Calculated properties

| Crystal | Symmetry | System | measured | Method | Result |
|---|---|---|---|---|---|
| RuW2N3 | R32 | - | - | HSE03+SOC | calculated Eg 0.00 eV |
| IrGa2 | Fm-3m | - | - | DFT (LDA) | density of states within about 0.2 eV of the Fermi energy 0.426 states/eV per atom; average Fermi velocity 8.694 10⁵ m/s |
| Pb5ZnSe6 | C2/m | - | - | optPBE-vdW | average volume per atom 28.7 A^3/atom |
| lead niobate | C2/m | +3% biaxial strain in the (001) plane | - | DFT-HSE06 | calculated lowest direct bandgap 4.093 eV; E_strained − E_unstrained 16.35 meV per atom; average in-plane stress (σxx + σyy)/2 (tensile > 0) 5.777 GPa |
| ZnCd3SSe2Te | P1 | - | - | DFT-r2SCAN | vL (polycrystal) 3.784 km/s; isotropic aggregate VS 1.827 km/s; θD from the mean sound velocity 202.0 K |
| lithium zinc orthophosphate | I-4 | - | LiZnPO4 (Cc): volume = 11.97 Å³/atom (diffraction) | DFT-r2SCAN | average volume per atom 11.8 A^3/atom |
| Cs3AuI2 | I4/mmm | - | - | DFT-r2SCAN | average volume per atom 55.9 A^3/atom |
| HfMoN2 | P-6 | - | - | DFT-r2SCAN | ρ(300 K) 44.2 μΩ cm |